First-principles data

At the GW (G0W0 from r²SCAN) level, Al3BN4 (space group Cm) shows a theoretical band gap of 5.98 eV. At the r²SCAN level, Ba1 N8 Sr1 V4 (space group P-31m, no. 162) shows a net moment of 0.00 μB/atom. As measured, B6As (R-3m) has a smallest direct gap of 3.46 eV (film, room-temperature spectroscopic ellipsometry). According to HSE06, boron subarsenide (space group R-3m, no. 166) has a theoretical least direct gap of 3.58 eV. At the r²SCAN+rVV10 level, Ag3 Ge1 Te4 (space group Pm-3m, no. 221) shows a shear modulus of 26 GPa and a Young's modulus of 70 GPa.